ω-Ti by PET-MAD-S 1.6 (machine-learned potential) => bulk modulus 103 GPa; vs lab value: bulk modulus = 107 GPa (equation of state from high pressure-temperature diffraction)
Al2Ga4P3Sb3 [No. 115] by GLLB-SC => calculated smallest direct gap 0.732 eV
LaRuBi2O6 [No. 146] by rSCAN => net moment 0.10 μB/atom
SiO2 [No. 140] by PBE+D3(BJ) => lowest optical phonon at the zone centre (negative if imaginary) 189.3 cm⁻¹, mean electronic relative permittivity 2.582; vs lab value: SiO2 (amorphous): electronic permittivity = 2.25
HfSn3S7Se [Pm], -1% uniaxial strain along [100] by optB88-vdW => volume 23.7 Å³/atom
CrSBr [No. 59], +1.6% axial strain along [001] at fixed cross-section by rSCAN => largest spin moment on one atom 2.878 μB; vs lab value: CrSBr (Pmmn): ordered moment = 3.09 μB (for Cr, at 1.8 K, by neutron diffraction, on a powder)
Ti2PbBaO6 [No. 25], ε_biax = -1.6% in the (010) plane by DFT (PBE) (remark: doubtful: it relaxed to a cell whose proportions differ from the given one's by over 8%) => calculated band gap 2.08 eV
AgLi2HF2 [No. 164], ε_biax = -2.25% in the (0001) plane by DFT (PBEsol) => lattice constant a 2.844 Å, lattice constant c 8.250 Å, density 4.619 g/cm³, mean distance to the nearest neighbour 2.061 Å, shortest distance from H to its first shell of neighbours 2.030 Å, longest distance from H to its first shell of neighbours 2.030 Å
Hf2Ta3V2C7 [R3m], +1.2% biaxial strain in the (0001) plane by DFT (PBEsol) => volume 10.8 Å³/atom
Mg3Fe9O16 [C222] by PBE+U => volume 11.2 Å³/atom
Ga5P3Sb2 [R3m] by PET-OMat-S (machine-learned potential) => shear modulus (Hill average) 33.58 GPa, Young's modulus (Hill average) 84.22 GPa, elastic constant C11 103.9 GPa, elastic constant C12 31.92 GPa, elastic constant C13 31.31 GPa, elastic constant C33 117.5 GPa
PbSnSr2O6 [No. 99] by SevenNet-0 (machine-learned potential) => bulk modulus 105 GPa